Zn2MnWO6 in P21/c, monoclinic by PBEsol+U -> net magnetic moment μ 0.50 Bohr magnetons per atom
Rh3Pt2Ni in P3m1 by HSE06 (remark: not the ground state; doubtful) -> formation energy -0.11 eV/atom
Ni3Au3Sn2 in Pm, +1.6% biaxial strain in the (001) plane by r2SCAN (remark: doubtful: two programs disagree under PBEsol) -> longest Sn–neighbour distance in the first coordination sphere 3.163 Å
carbon dioxide (CO2) in Pbcn, orthorhombic, (100) plane strained biaxially by -2.25% by rVV10 (remark: without LO-TO splitting) -> highest Γ-point phonon frequency 2314 cm⁻¹; vs expt.: CO2 (alpha-CO2 (cubic), Pa-3): highest zone-centre phonon = 2344 cm⁻¹ (film, 65 K, infrared transmission spectroscopy)
Rh4NiAl5 in P4/mmm, tetragonal by vdW-DF-C09 -> formation energy -0.97 eV/atom
RhPtNiGa in F-43m, cubic by PET-OMat-S (machine-learned potential) -> K0 196 GPa
YCuSn2S4 in P2/m, monoclinic by r2SCAN (remark: doubtful) -> direction-averaged hole mass mh (harmonic mean) 0.415 m_0
TiRu5Al4 in P4/mmm, tetragonal, pressurized to 2.5 GPa by PBEsol -> near-Fermi-level density of states (DOS, window half-width ≈ 0.2 eV) 0.747 states/eV per atom
YZr4TiGe4 in P4/m, tetragonal by SevenNet-l3i5 (machine-learned potential) -> K0 120 GPa
C28H30O2S2 in P-1, triclinic, pressurized to 3 GPa by rVV10 (remark: doubtful: the cell isn't fully relaxed) -> direction-averaged hole mass mh (harmonic mean) 1.691 m_0
PbIn2SnO6 in R-3, rhombohedral by r2SCAN -> density 6.821 g/cc, mean NN distance 2.153 Å, a-axis length 5.568 Å, average distance from the Pb site to its 6 nearest neighbors 2.582 Å
RbLi2YCl6 in R-3, rhombohedral by SevenNet-l3i5 (machine-learned potential) -> shear modulus (VRH average) 7.03 GPa, E_VRH 18.09 GPa, C11 31.63 GPa, C12 11.44 GPa, C13 6.84 GPa, C33 18.95 GPa
C49 titanium disilicide in Cmcm, orthorhombic by OFR2 -> near-Fermi-level density of states (DOS, window half-width ≈ 0.2 eV) 0.261 states/eV per atom
MgHg4S5 in P3m1, trigonal by MACE-MPA-0 (machine-learned potential) -> mean atomic volume 26.3 Å3/atom
C31H19N3 in Cc, monoclinic, pressurized to 1.5 GPa by rVV10 -> direction-averaged hole mass mh (harmonic mean) 2.735 m_0
ScGa3Al3N7 in Cm, -1.5% uniaxial strain along [010] by HSE06 -> theoretical Eg 3.97 eV